RuAgF$_{6}$ (ruthenium silver fluoride) in P-31c by r2SCAN meta-GGA → largest spin moment on one atom 1.789 μB
SrRuTeO$_{6}$ in P312 by SCAN0 → largest spin moment on one atom 1.614 μB
Pb$_{4}$MnSe$_{2}$Te$_{3}$ in I4mm, (001) in-plane biaxial strain of +2.4% by TPSSh (remark: not the ground state) → largest spin moment on one atom 4.521 μB
Rb$_{2}$PuO$_{2}$Cl$_{4}$ in C2/m, (001) in-plane biaxial strain of +2.4% by r2SCAN meta-GGA → largest spin moment on one atom 1.621 μB, energy relative to the unstrained cell 2.298 meV/atom, mean in-plane stress, positive in tension 0.534 GPa
Cs$_{3}$CrO$_{8}$ (cesium chromium oxide) in I-42m by LDA+U → largest spin moment on one atom 1.230 μB
KFeSe2 in C2/c, +1.5% biaxial strain in the (001) plane, other dimensions held by AM05 → largest spin moment on one atom 2.990 μB; vs measured: unstrained KFeSe2 (C2/c): ordered moment = 3 μB (for Fe, moment perpendicular to chain)
Rh5Co in P2/m, spins up-up-down by r2SCAN meta-GGA → largest spin moment on one atom 2.274 μB
double perovskite Ba$_{2}$MnMoO$_{6}$ by DFT (PBEsol) → largest spin moment on one atom 3.478 μB; vs measured: ordered moment = 4.04 μB (cubic rock-salt-ordered double perovskite, powder, for Mn, neutron diffraction)